First-principles data

According to HSE12, brannerite-type ZnV2O6 (C2/m) (+2% uniaxial strain along [001]) has a theoretical lowest direct band-gap energy E_dir of 4.237 eV. When unstrained ZnV2O6 (C2/m) is measured, the smallest direct gap is 2.6 eV (powder, diffuse reflectance).
At the PET-MAD-S 1.6 (machine-learned potential) level, MoAsP (P2/c) (remark: without LO-TO splitting) shows a highest-frequency Γ mode without LO–TO splitting of 378 cm⁻¹.
At the SG4 level, Ba7Sb3N2 (I4/mmm) (at 4.5 GPa) shows a DOS within ~0.4 eV of EF of 0.421 states/eV per atom.
At the HSE06 level, Cu6Sn (R-3m) (+2.25% biaxial strain in (10-10), no Poisson relaxation) shows a DOS within ~0.2 eV of EF of 0.228 states/eV per atom.